| compound | space group | system | theory | volume [Å³/atom] | observed |
|---|---|---|---|---|---|
| L12 TiPd3 | Pm-3m | -1.2% biaxial strain in the (111) plane | PBEsol | 14.2 | unstrained TiPd3 (Pm-3m): volume = 13.94 Å³/atom (diffraction) |
| SnAg2S2Te | Cmc21, #36 | +1% uniaxial strain along [100] | AM05 | 26.8 | - |